formula & symmetry & case & theory & volume [Å³ per atom] & expt. \\
\hline
C15 ZrFe$_2$ & - & - & mBEEF & 14.6 & volume 14.83 Å³/atom (diffraction) \\
β-brass (CuZn) & - & +1.5% equibiaxial strain in (111) & WC & 12.7 & unstrained CuZn (Pm-3m): volume 12.77 Å³/atom (diffraction) \\
monoclinic K$_2$TeBr$_4$I$_2$ & C2/m & -3% equibiaxial strain in (010) & PET-MAD-S 1.6+D3(BJ) (machine-learned potential) & 35.1 & - \\
HfZrSn2O8 & P422 & - & DFT-PBEsol & 11.1 & - \\
triclinic K$_2$SrZn$_2$Se$_3$S & P1 & P1 ordering, 44% unlike pairs & SevenNet-0 (machine-learned potential) & 28.6 & - \\
Ti2ZrSe2Te4 & P3m1 & -0.8% biaxial strain in the (0001) plane & r2SCAN+rVV10 & 27.5 & - \\
tetragonal strontium titanium oxide (SrTiO$_3$) & I4/m & -2% equibiaxial strain in (001) & PET-OMAD-S (machine-learned potential) & 13.6 & unstrained SrTiO3 (Pm-3m): volume 11.85 Å³/atom (diffraction) \\
In3GaAl2N6 & Cm & - & PET-MAD-S 1.6 (machine-learned potential) & 12.9 & - \\
trigonal W$_2$Mo$_2$S$_5$Te$_3$ & P3m1 & [11$\bar{2}$0] axis strained uniaxially by -1.6% & r2SCAN+D3(BJ) & 20.1 & - \\
orthorhombic Na$_2$PtS$_2$ & Immm & - & DFT-HSE06 & 20.0 & - \\
cubic FeIrNiGa & F$\bar{4}$3m & - & DFT-r2SCAN & 12.8 & - \\
monoclinic IrCo$_2$AgAl$_4$ & C2/m & ordered, space group C2/m & MACE-MPA-0 (machine-learned potential) & 13.3 & - \\